DFT results

Task: estimate the GGA-PBEsol result for Sc3AlIn2N6 (#157) (on the lattice of Ga3AlIn2N6) (remark: doubtful).
Answer: reciprocal of the direction-averaged inverse hole effective mass 1.592 m₀

Task: estimate the GW (G0W0 from PBE) result for cinnabar-type mercuric selenide.
Answer: computed band gap 1.13 eV
In the lab, HgSe (F-43m) shows a band gap of 0.0 eV (zero-gap material).

Task: estimate the GGA-PBEsol result for Ba3SrTa2O9 (#194) (-2.4% biaxial strain in the (10-10) plane).
Answer: volume 15.9 Å^3/atom
Measurements on unstrained Ba3SrTa2O9 (P63/mmc) find a volume of 16.34 Å³/atom (diffraction).

Q: What does PBE+U give for FeSbO4 (F222) (+0.8% biaxial strain in the (100) plane)?
A: The magnetic moment per atom is 0.00 μB per atom.

Task: estimate the vdW-DF-C09 result for lithium zinc phosphide (#216).
Answer: volume 15.6 Å^3/atom
When LiZnP (F-43m) is measured, the volume is 16.08 Å³/atom (diffraction).

Q: What does GGA-PBEsol give for FeB4 (Pnnm) (-2.4% biaxial strain in the (100) plane, other dimensions held)?
A: The average distance from each atom to its closest neighbor is 1.731 Å, the shortest Fe nearest-neighbour distance is 1.962 Å and the maximum distance from Fe to its first-shell neighbors is 2.218 Å.

Task: estimate the PBE+D3(BJ) result for ordered In0.25Ga0.75Se0.75S0.25 (#156) (+1% biaxial strain in the (0001) plane).
Answer: reciprocal of the direction-averaged inverse hole effective mass 0.205 m₀, strain energy Es 1.551 meV atom⁻¹ and average in-plane normal stress (+ tensile, − compressive) 0.983 GPa

Task: estimate the GGA-PBE result for MgCr4O8 (F-43m) (spins alternating (001) planes).
Answer: lattice parameter a 8.288 Å, density 4.204 g cm⁻³ and average distance from each atom to its closest neighbor 1.944 Å

Task: estimate the GGA-PBE result for ordered Ge0.75Si0.25O2 (#12).
Answer: volume 9.3 Å^3/atom

Q: What does rev-vdW-DF2 give for SnGe3Te4 (Pm) (-3% biaxial strain in the (001) plane) (remark: doubtful)?
A: The density of states N(E) averaged over approximately EF ± 0.2 eV is 0.097 states/eV per atom.

Q: What does revPBE give for zirconium oxide (#137) (remark: doubtful)?
A: The reciprocal of the direction-averaged inverse hole effective mass is 1.539 m₀.

Task: estimate the GLLB-SC result for a nanosheet of BiGe2SbS5.
Answer: computed minimum direct band gap 1.298 eV

Task: estimate the LDA result for ScNiP (F-43m) (remark: without LO-TO splitting).
Answer: ω_max(Γ) 328 cm⁻¹

Q: What does GW (G0W0 from PBE) give for ordered YSc0.5In1.5N3 (#5)?
A: The computed band gap is 1.83 eV.

Q: What does GGA-PBE give for WSiO4 (#119)?
A: The density is 4.335 g cm⁻³, the average distance from each atom to its closest neighbor is 1.675 Å, the lattice parameter a is 6.311 Å, the lattice parameter c is 5.308 Å and the mean W-site bond distance (CN = 4) is 1.877 Å.

Task: estimate the PW91 result for LaLuAl2O6 (R32).
Answer: average electron effective mass 1.78 m₀

Q: What does GGA-PBE give for PdCo5 (#187)?
A: The density of states N(E) averaged over approximately EF ± 0.2 eV is 0.949 states/eV per atom, the spin polarization around the Fermi energy is -65.47 % and the max. atomic spin moment ms is 1.818 Bohr magnetons.

Task: estimate the GGA-PBE result for zinc metasilicate (#12) (+1% uniaxial strain along [010]).
Answer: strain energy Es 0.741 meV atom⁻¹ and uniaxial tensile stress (negative in compression) 2.677 GPa

Q: What does LDA give for MnFePtNi (#99)?
A: The magnetic moment per atom is 0.00 μB per atom.

Task: estimate the GGA-PBEsol result for CoPd (#187) (on the lattice of CoAg).
Answer: density of states N(E) averaged over approximately EF ± 0.2 eV 1.153 states/eV per atom, average band velocity magnitude at EF 3.187 10⁵ m/s, spin polarization around the Fermi energy -73.75 % and max. atomic spin moment ms 1.980 Bohr magnetons
When unstrained CoPd (alloy, Fm-3m) is measured, the ordered moment is 2 μB (for Co, neutron diffuse scattering).

Task: estimate the GGA-PBE result for a sheet of W2MoS5Se (remark: doubtful).
Answer: electron affinity 3.82 eV

Task: estimate the PBE+D3(BJ) result for ordered In0.5Ga0.5S0.5Se0.5 (#164) (+2.4% biaxial strain in the (0001) plane).
Answer: strain energy Es 7.792 meV atom⁻¹ and average in-plane normal stress (+ tensile, − compressive) 2.042 GPa

Q: What does r²SCAN give for sphalerite-type cadmium(II) telluride (remark: without LO-TO splitting)?
A: The ω_max(Γ) is 137 cm⁻¹.
When it is measured, the highest zone-centre phonon is 141 cm⁻¹ (Raman scattering).

Task: estimate the PBE0@PBE result for In2AlSb3 (#44).
Answer: computed band gap 1.32 eV